First-principles data

crystal; symmetry; system; functional; remark; result; expt.
Zn₂Na₂CSe; No. 99; ε_[110] = -1.5%, uniaxial; HSE06@PBE; -; calculated E_gap 1.2 eV; -
Ti₃C₂; No. 160; (0001) in-plane biaxial strain of +1%; GGA-PBE; -; out-of-plane strain ε_⊥ for the (0001) orientation -0.508 %; -
InSc₄LaN₆; No. 12; -; GGA-PBE; -; average electron effective mass 0.44 m_e; -
ordered Hf₀.₅Zr₀.₅Se₂; No. 166; (0001) in-plane biaxial strain of +0.5%; GGA-PBEsol; -; "electronic density of states at the Fermi level N(E_F) 0.312 states/eV per atom; E(ε) − E(0) 0.726 meV per atom; mean biaxial stress (tension positive) 1.179 GPa"; -
In3ScO6; R3; -; MACE-MPA-0+D3(BJ) (machine-learned potential); -; cell volume per atom 13 Å³ per atom; -
SbAsF6; Pm; +5.4% shear strain between [100] and [010]; PET-MAD-S 1.6+D3(BJ) (machine-learned potential); doubtful: it relaxed to a cell whose proportions differ from the given one's by over 8%; "E(ε) − E(0) 1.082 meV per atom; stress in shear 0.387 GPa"; -
ordered CdS₀.₅Te₀.₅; No. 8; -; GGA-PBE; -; cell volume per atom 26 Å³ per atom; -
Cd₂PtLi; No. 225; cell parameters taken from LiPtGa₂; GGA-PBEsol; -; calculated E_gap 0.0 eV; -
GaSc₂YN₄; No. 119; -; PET-OMat-S+D3(BJ) (machine-learned potential); -; enthalpy of formation -1.5 eV atom⁻¹; -
Nb5Ga13; Cmmm; -3% uniaxial strain along [001]; GGA-PBE; -; "cell length a 3.851 Å; lattice parameter b 40.92 Å; c-axis length 3.685 Å; crystallographic density D_x 7.840 g/cm3; nearest-neighbor distance averaged over all atoms 2.667 Å; shortest Ga–neighbor distance in the first coordination shell 2.624 Å"; Nb5Ga13 (Cmmm): a = 3.778, b = 40.335, c = 3.778 Å (diffraction, on the paper's own axes)
ordered Hf₀.₅Zr₀.₅O₂; No. 115; (001) in-plane biaxial strain of +0.5%; GGA-PBEsol; -; cell volume per atom 11 Å³ per atom; -
WTiSiGe; No. 25; -; PET-OMAD-S (machine-learned potential); -; lowest zone-center optical phonon frequency (negative if imaginary) 102.9 1/cm; -
IrPd; No. 166; (0001) in-plane biaxial strain of +2.4%; GGA-PBE; -; cell volume per atom 15 Å³ per atom; -
Nb4BPTe2; P-3m1; +0.75% biaxial strain in the (0001) plane; GGA-PBE; -; "density of electronic states g(E) within roughly 0.2 eV on either side of the Fermi level 0.567 states/eV per atom; E(ε) − E(0) 0.710 meV per atom; mean biaxial stress (tension positive) 1.090 GPa"; -
Al₂Ga₃N₄As; No. 160; -; PET-OMAD-S (machine-learned potential); -; lowest zone-center optical phonon frequency (negative if imaginary) 19.48 1/cm; -
layered perovskite potassium tetrafluoromanganate(II); -; ε_[110] = -0.75%, uniaxial; GGA-PBEsol; -; magnetization M 0.0 μB per atom; -
Sn₃Si₅C₄Ge₄; No. 156; at 7.5 GPa; LDA; -; density of electronic states g(E) within roughly 0.4 eV on either side of the Fermi level 0.152 states/eV per atom; -
rutile SnO2; P42/mnm; at 4.5 GPa; HSE03; -; calculated smallest valence-to-conduction band gap at the same k-point 2.413 eV; SnO2 (rutile, P42/mnm) at ambient pressure: band gap = 3.8 eV (powder, UV-vis-NIR diffuse reflectance)
Ga₃V; No. 223; at 10 GPa; GGA-PBEsol; "not the ground state; doubtful"; magnetization M 0.1 μB per atom; -
InMn₃Ti₃P; No. 38; -; PET-OMat-S (machine-learned potential); -; "arithmetic mean of the Voigt and Reuss shear moduli 53.78 GPa; modulus of elasticity (Hill average) 142.1 GPa; ν (Hill average) 0.321; isotropic aggregate V_P 5.527 km/s; speed of sound (shear waves, polycrystal) 2.837 km/s; Debye temperature Θ_D from the average sound velocity 391.5 K"; -
Ga₂NiLa; No. 65; at 9 GPa; GGA-PBEsol; -; cell volume per atom 18 Å³ per atom; -
AlN (aluminum nitride); -; ε_[0001] = +2%, uniaxial; GW (G0W0@LDA); -; calculated E_gap 5.7 eV; unstrained AlN (2H, P63mc): band gap = 6.2 eV (direct)
Ga₂PN; No. 115; -; MACE-MPA-0 (machine-learned potential); -; cell volume per atom 16 Å³ per atom; -
Ag₃Ir₃Mo₂W₄; No. 6; (001) in-plane biaxial strain of -2%; r²SCAN; -; "density of electronic states g(E) within roughly 0.4 eV on either side of the Fermi level 0.589 states/eV per atom; E(ε) − E(0) 20.41 meV per atom; mean biaxial stress (tension positive) -10.46 GPa"; -